Simulation summary

Ti2Zr3O10 in I4/mmm, #139 | MACE-MPA-0 (machine-learned potential) | cell volume per atom: 10.7 Å³ per atom
Si2GeSn in P3m1 | r2SCAN | cell volume per atom: 24.0 Å³ per atom
Pb4SSe2Te in Cm, #8, ε_biax = -0.75% in the (100) plane | GFN1-xTB (tight binding) | cell volume per atom: 26.1 Å³ per atom
PbSiGe2 in Pmm2, -0.8% uniaxial strain along [100] | PBEsol | cell volume per atom: 25.9 Å³ per atom
TlYOSe in Pmm2, #25 | PBE | cell volume per atom: 29.5 Å³ per atom
NbHfN2 in Imma, #74 | PBEsol | cell volume per atom: 10.9 Å³ per atom
In4ClBr3 in Cmmm, #65 | PET-MAD-S 1.6 (machine-learned potential) | cell volume per atom: 30.5 Å³ per atom
HfTiMo2 in P2/m, at 1.5 GPa | PBEsol | cell volume per atom: 16.4 Å³ per atom
InAlPAs in R3m, +1% biaxial strain in the (10-10) plane | GFN1-xTB (tight binding) | cell volume per atom: 23.8 Å³ per atom
trigonal Se in P3221, #154, -2.25% uniaxial deformation along [11-20] | revPBE+D3 | cell volume per atom: 26.8 Å³ per atom; vs measured: unstrained Se (P3121): volume = 26.10 Å³/atom (diffraction)
SnZrSe4 in P-3m1, #164 | PBE+D3(BJ) | cell volume per atom: 25.0 Å³ per atom
TiMgO3 in I4/mcm, #140, P = 6 GPa | PBE | cell volume per atom: 10.3 Å³ per atom; vs measured: TiMgO3 (R-3) at ambient pressure: volume = 10.26 Å³/atom (diffraction)
MoSTe in P-3m1, #164, ε_biax = -0.8% in the (0001) plane | PBE+D3(BJ) | cell volume per atom: 20.3 Å³ per atom
WC-type MoN, -1% uniaxial deformation along [1-100] | PBEsol | cell volume per atom: 9.9 Å³ per atom; vs measured: unstrained MoN (P63mc): volume = 10.01 Å³/atom (diffraction)
Cd2STe in P3m1, #156, ε_biax = +1.5% in the (0001) plane | Stillinger-Weber (force field) | cell volume per atom: 29.7 Å³ per atom
β-quartz GeO2 in P6222, #180, P = 6 GPa | PET-OMat-S (machine-learned potential) | cell volume per atom: 15.7 Å³ per atom; vs measured: GeO2 (P42/mnm) at ambient pressure: volume = 9.26 Å³/atom (diffraction)
vacancy-ordered double perovskite SnRb2Br6 in Fm-3m, #225, ε_biax = +3% in the (110) plane | r2SCAN | cell volume per atom: 36.0 Å³ per atom
Ga2Sc8BiYN12 in C2/m, #12 | r2SCAN | cell volume per atom: 11.9 Å³ per atom
NbWMo2S8 in Cm, at 3 GPa | GFN1-xTB (tight binding) | cell volume per atom: 16.3 Å³ per atom
rock-salt TaC in Fm-3m, #225 | PBEsol | cell volume per atom: 11.0 Å³ per atom; vs measured: volume = 11.04 Å³/atom (diffraction)
NaIF2 in R-3m, #166 | PET-MAD-S 1.6 (machine-learned potential) | cell volume per atom: 24.9 Å³ per atom
ZrOS in P-4m2, #115, P = 5 GPa | PBEsol | cell volume per atom: 16.8 Å³ per atom; vs measured: ZrOS (P213) at ambient pressure: volume = 15.40 Å³/atom (diffraction)
Ga2Mn3La in P6/mmm, #191 | PBE | cell volume per atom: 17.4 Å³ per atom
Al2CuPt in P2/m, #10 | EAM (force field) (remark: doubtful: it relaxed to a cell whose proportions differ from the given one's by over 8%) | cell volume per atom: 14.3 Å³ per atom
AlGaN2 in Pmn21, #31 | PBEsol | cell volume per atom: 10.9 Å³ per atom
AlBSb2 in R3m, #160 | PBEsol | cell volume per atom: 23.4 Å³ per atom
Al2PSb in R3m, #160, ε_biax = +0.8% in the (0001) plane | PBE | cell volume per atom: 25.7 Å³ per atom
Ga3AlN4 in P-43m, #215 | PET-MAD-S 1.6 (machine-learned potential) | cell volume per atom: 11.1 Å³ per atom
Zn2CuO3 in P63mc, #186 | SevenNet-0 (machine-learned potential) | cell volume per atom: 12.2 Å³ per atom
TiZnO3 in Pm-3m, #221, P = 8 GPa | r2SCAN | cell volume per atom: 10.6 Å³ per atom
Co6TaGe6 in P6/mmm, #191, -2% uniaxial deformation along [1-100] | PBE | cell volume per atom: 12.9 Å³ per atom
NiCoSi in F-43m, #216 | PBE | cell volume per atom: 12.9 Å³ per atom